DFT results

We ran DFT (PBEsol) on Ta (Fm-3m) and found that its DOS near EF (about ±0.2 eV) is 1.205 states/eV per atom and its mean carrier speed at the Fermi energy is 5.737 10⁵ m/s.
When Al4PbSi (R3m) is calculated with vdW-DF-cx, the DOS near EF (about ±0.2 eV) is 0.444 states/eV per atom.
We ran DFT (PBEsol) on TaSi3C2Ge2 (Pm) (+1.6% [100] uniaxial strain) and found that its DOS near EF (about ±0.2 eV) is 0.184 states/eV per atom.
In experiments on CoFe (Pm-3m), the ordered moment is 2.9 μB (for Fe). We ran revPBE on CoFe (R-3m) and found that its DOS near EF (about ±0.2 eV) is 1.094 states/eV per atom, its mean carrier speed at the Fermi energy is 2.919 10⁵ m/s, its near-EF spin polarization is -52.58 % and its max. atomic spin moment ms is 2.493 μ_B.
We ran DFT (r2SCAN) on TiNbVN3 (Imm2) (under +3.38% shear between [100] and [001]) and found that its DOS near EF (about ±0.2 eV) is 0.523 states/eV per atom, its energy difference ΔE with respect to the unstrained lattice is 7.425 meV per atom and its shear stress is 7.425 GPa.
We ran LAK on SnGe6Pb (Pm) (remark: doubtful) and found that its DOS near EF (about ±0.2 eV) is 0.059 states/eV per atom.
When Cu3Au-type NbIr3 (under 7.5 GPa) is calculated with DFT (PBEsol), the DOS near EF (about ±0.2 eV) is 0.380 states/eV per atom, the mean carrier speed at the Fermi energy is 6.265 10⁵ m/s, the G_Hill is 237.2 GPa, the Hill Young's modulus EH is 589.2 GPa, the C11 is 614.0 GPa and the C12 is 264.2 GPa.
We ran DFT (PBE) on NiHI (P63/mmc) (remark: doubtful) and found that its DOS near EF (about ±0.2 eV) is 0.457 states/eV per atom.
When Cd3PbSe4 (Pm-3m) is calculated with DFT (PBE), the DOS near EF (about ±0.2 eV) is 0.155 states/eV per atom.
Experiment gives MnPtSb (F-43m) an ordered moment of 4.02 μB (for Mn, the spin part alone, by x-ray magnetic circular dichroism). We ran DFT (PBEsol) on half-Heusler MnPtSb and found that its DOS near EF (about ±0.2 eV) is 0.315 states/eV per atom, its mean carrier speed at the Fermi energy is 6.863 10⁵ m/s, its near-EF spin polarization is 65.15 % and its max. atomic spin moment ms is 3.842 μ_B.
When TaHfC2 (P4/mmm) (on the lattice of TaNbC2) is calculated with revPBE, the DOS near EF (about ±0.2 eV) is 0.261 states/eV per atom and the mean carrier speed at the Fermi energy is 8.163 10⁵ m/s.
We ran DFT (PBE) on BaSrRu2O6 (Imm2) (+1% biaxial strain in the (001) plane, other dimensions held) and found that its DOS near EF (about ±0.2 eV) is 0.379 states/eV per atom, its near-EF spin polarization is -46.66 %, its max. atomic spin moment ms is 1.349 μ_B, its energy difference ΔE with respect to the unstrained lattice is 2.556 meV per atom and its average in-plane stress (tensile positive) is 3.510 GPa.
When PbGe3 (R3m) (with the lattice vectors of SnGe3) is calculated with DFT (PBEsol), the DOS near EF (about ±0.2 eV) is 0.126 states/eV per atom.
We ran DFT (PBEsol) on RuCoPdSi6 (Imm2) and found that its DOS near EF (about ±0.2 eV) is 0.216 states/eV per atom.
We ran PW91 on a sheet of TiZrPTe2 and found that its DOS near EF (about ±0.2 eV) is 0.449 states/eV per atom.
When RuWCN (P-6m2) (at 12 GPa) is calculated with DFT (PBEsol), the DOS near EF (about ±0.2 eV) is 0.624 states/eV per atom.